Computed values

According to DFT-PBEsol, GePt$_{3}$Si$_{2}$Zr$_{3}$ (Imm2) (remark: doubtful) has an electron effective mass of 1.13 m₀.
According to DFT (r2SCAN), rubidium rhodium fluoride (RbRhF$_{6}$) (R$\bar{3}$m) has a density of 3.900 g/cm3, an a-axis lattice constant of 7.717 angstrom, a c-axis length of 7.489 angstrom and a mean bond length between the Rh site and its 6 nearest neighbours of 1.868 angstrom.
At the hybrid DFT (HSE06) level, the La-Au-Ga compound La$_{2}$Au$_{3}$Ga (Pmm2) shows a cell volume per atom of 24.0 Å³/atom.
At the N12 level, tetragonal C$_{2}$Y (+1% uniaxial strain parallel to [110]) shows a DOS within ~0.2 eV of E$_{F}$ of 0.257 states/eV per atom, an average Fermi velocity of 9.218 10⁵ m/s, an elastic strain energy of 1.049 meV atom⁻¹ and a stress along the uniaxial loading direction (positive for tension) of 2.064 GPa.
According to DFT (r2SCAN), Se$_{3}$SnTe$_{2}$Zn$_{4}$ (Cm) has a density of 5.370 g/cm3, a mean nearest-neighbour (NN) spacing of 2.523 angstrom, an a-axis lattice constant of 21.18 angstrom, a b-axis length of 4.200 angstrom, a c-axis length of 6.166 angstrom and a conventional-cell β of 100.4 degrees.
According to DFT-PBEsol, CaClNaSe (R3m) has a frequency of the lowest Γ-point optical mode (negative values denote imaginary frequencies) of 101.2 1/cm, an average high-frequency dielectric constant of 3.902, an isotropic average of the lattice thermal conductivity tensor at room temperature of 1.511 W m⁻¹ K⁻¹, a lattice thermal conductivity perpendicular to the c axis at room temperature of 1.809 W m⁻¹ K⁻¹, a lattice thermal conductivity in the c direction at room temperature of 0.916 W m⁻¹ K⁻¹ and a mean κ$_{lat}$ of the monoisotopic crystal at room temperature of 1.521 W m⁻¹ K⁻¹.
According to PET-OMAD-S (machine-learned potential), MnFe (P-6m2) has an elastic tensor component C$_{44}$ of 129.0 GPa, a Voigt-Reuss-Hill Poisson ratio ν$_{VRH}$ of 0.290, a polycrystalline longitudinal elastic wave velocity v$_{l}$ of 7.087 km/s, a transverse wave speed c$_{T}$ in a polycrystalline solid of 3.856 km/s and a Debye temperature from elastic wave velocities of 593.9 K.
According to DFT (r2SCAN), scandium tin arsenide (Sc$_{2}$SnAs) (R$\bar{3}$m) has a cell volume per atom of 22.7 Å³/atom.
According to DFT-PBEsol, K4InI3Br2 (C2/m) (+1% uniaxial strain along [010]) has a cell volume per atom of 39.7 Å³/atom.
According to DFT-PBEsol, MgScGa2 (P4/mmm) has a frequency of the lowest Γ-point optical mode (negative values denote imaginary frequencies) of 115.8 1/cm.
According to HSE12s, Be$_{2}$PSb$_{3}$Si$_{2}$ (C2) (keeping the Be$_{2}$Si$_{2}$PAs$_{3}$ lattice) has a calculated energy gap of 0.61 eV.
According to DFT-PBEsol, beta1-Cu3Al (Fm-3m) has an elastic tensor component C$_{44}$ of 115.8 GPa and a Voigt-Reuss-Hill Poisson ratio ν$_{VRH}$ of 0.383.
At the DFT (r2SCAN) level, ordered BaSe$_{0.75}$Te$_{0.25}$ (I4/mmm) (+1% uniaxial strain parallel to [110]) shows an a-axis lattice constant of 6.785 angstrom, a c-axis length of 13.48 angstrom, a density of 4.891 g/cm3, a mean nearest-neighbour (NN) spacing of 3.331 angstrom, a minimum first-shell distance around Ba of 3.258 angstrom and a maximum first-shell Ba–neighbour separation r$_{max}$ of 3.483 angstrom.
According to r2SCAN+D3(BJ), HHfIO (R$\bar{3}$m) (remark: doubtful: two programs disagree under rVV10; without LO-TO splitting) has a highest Γ-point phonon frequency of 1277 1/cm.
At the r2SCAN+SOC level, hafnium arsenide (Hf$_{2}$As) (I4/mmm) shows a DOS within ~0.2 eV of E$_{F}$ of 0.616 states/eV per atom and an average Fermi velocity of 3.661 10⁵ m/s.
At the DFT (r2SCAN) level, GeSi$_{2}$ (I4$_{1}$/amd) (+2% uniaxial strain parallel to [100]) shows a frequency of the lowest Γ-point optical mode (negative values denote imaginary frequencies) of 100.7 1/cm, an isotropic average of the lattice thermal conductivity tensor at room temperature of 67.65 W m⁻¹ K⁻¹, a lattice thermal conductivity perpendicular to the c axis at room temperature of 78.19 W m⁻¹ K⁻¹ and a mean κ$_{lat}$ of the monoisotopic crystal at room temperature of 79.67 W m⁻¹ K⁻¹.
According to PET-OMat-S (machine-learned potential), zirconium aluminum carbide (ZrAlC$_{2}$) (P4/mmm) has a cell volume per atom of 11.7 Å³/atom.
According to PBEsol+DMFT, the V-Mo compound VMo (Cmmm) has a largest persistent d-electron local moment in the paramagnet of 0.189 μ_B, a maximum short-time (τ = 0) d-shell moment of 1.863 μ_B and an effective mass enhancement of 1.210.
Experiment gives Ba3SnO (Pm-3m) a volume of 32.34 Å³/atom (diffraction). According to DFT (r2SCAN), antiperovskite Ba3SnO (Pm-3m) has a cell volume per atom of 32.7 Å³/atom.
At the DFT (r2SCAN) level, indium tin antimonide (InSnSb) (P3m1) shows a bulk modulus of 38 GPa.
Measurements on unstrained MgTe (P63mc) find a volume of 32.42 Å³/atom (diffraction). At the DFT (r2SCAN) level, magnesium telluride (MgTe) (R3m) ((0001) in-plane biaxial strain of -0.5%) shows a cell volume per atom of 33.6 Å³/atom.
At the DFT (r2SCAN) level, scandium gallium aluminum antimonide (ScGa$_{2}$AlSb$_{4}$) (C2/m) shows a DOS within ~0.2 eV of E$_{F}$ of 0.434 states/eV per atom.
Experiment gives unstrained AlNi3 (L12, Pm-3m) a saturation moment per atom of 0.0575 μB. According to WC, L12 AlNi$_{3}$ ((110) in-plane biaxial strain of +1.2%) (remark: doubtful: the smearing may have much effect on the result) has a magnetic moment of 0.16 μB/atom.
At the DFT (r2SCAN) level, the Nb-V-Mn compound Nb$_{2}$VMn$_{3}$ (P4/mmm) ((110) in-plane biaxial strain of +2%) shows a frequency of the lowest Γ-point optical mode (negative values denote imaginary frequencies) of 98.99 1/cm.